| formula | symmetry | case | functional | remark | volume per atom [Å^3/atom] | experiment |
|---|---|---|---|---|---|---|
| β-CuCl | - | - | GFN1-xTB (tight binding) | - | 20.9 | volume = 21.25 Å³/atom (diffraction) |
| orthorhombic AlB7N8 | Imm2, No. 44 | - | GFN1-xTB (tight binding) | doubtful: it relaxed to a cell whose proportions differ from the given one's by over 8% | 10.8 | - |
| NaGeNO | Pca21 | - | PBE | - | 13.7 | - |
| monoclinic ordered Sn0.25Ge0.75Se | C2/m, No. 12 | - | PET-OMat-S (machine-learned potential) | - | 24.1 | - |
| Au2In | P63/mmc | - | r2SCAN | - | 19.1 | - |
| zincblende HgSe | F-43m, No. 216 | -1.2% biaxial strain in the (001) plane | LDA | - | 28.0 | unstrained HgSe (F-43m): volume = 28.07 Å³/atom (diffraction) |
| trigonal ordered Si0.5Ge0.5 | P3m1, No. 156 | +1.6% biaxial strain in the (0001) plane | PBE | - | 22.7 | - |
| FePtNi4 | P3m1 | - | EAM (force field) | - | 11.6 | - |
| CuAg | Pm-3m | - | PET-OMat-S (machine-learned potential) | - | 14.8 | - |
| ilmenite-type MgSiO3 | - | +1% uniaxial strain along [0001] | rigid-ion Morse (force field) | - | 9.3 | unstrained MgSiO3 (R-3): volume = 8.75 Å³/atom (diffraction) |
| orthorhombic In2O3 | Pbca, No. 61 | +3% biaxial strain in the (001) plane | PBE | - | 13.5 | unstrained In2O3 (R-3c): volume = 12.61 Å³/atom (diffraction) |
| CdZnSeTe | P3m1 | -3% uniaxial strain along [1-100] | PBE | - | 29.1 | - |
| cubic VZn3 | Pm-3m, No. 221 | - | PBE | - | 13.9 | volume = 14.24 Å³/atom (diffraction) |
| TaSi4C2Ge3 | R3m | - | rev-vdW-DF2 | - | 16.1 | - |
| rhombohedral TiWCP | R3m, No. 160 | +3.6% biaxial strain in the (10-10) plane | PET-MAD-S 1.6 (machine-learned potential) | - | 13.2 | - |
| cubic Laves phase ZrNi2 | - | at 6 GPa | PBEsol | - | 13.1 | ZrNi2 (Fd-3m) at ambient pressure: volume = 13.78 Å³/atom (diffraction) |
| hexagonal Au3Cu3Sn2 | P-6m2, No. 187 | +1% biaxial strain in the (0001) plane | PET-OMat-S (machine-learned potential) | - | 17.6 | - |
| HfZrCN | Pm | +1% uniaxial strain along [010] | PBEsol | - | 12.1 | - |
| KNbS3 | R3m | - | revPBE | - | 25.1 | - |
| cubic GeZrO3 | Pm-3m, No. 221 | at 6 GPa | PBEsol | - | 13.3 | - |
| tetragonal MnFePt2 | I-4m2, No. 119 | - | PBE | - | 14.3 | - |
| Hf5Nb3N8 | P2/m | -1.5% uniaxial strain along [100] | PET-OMAD-S (machine-learned potential) | - | 11.0 | - |
| trigonal Fe2Ni | P-3m1, No. 164 | -3.6% biaxial strain in the (0001) plane | EAM (force field) | - | 10.4 | - |
| orthorhombic PtNiGeSi | Pmn21, No. 31 | +1% uniaxial strain along [010] | PBE | - | 14.7 | - |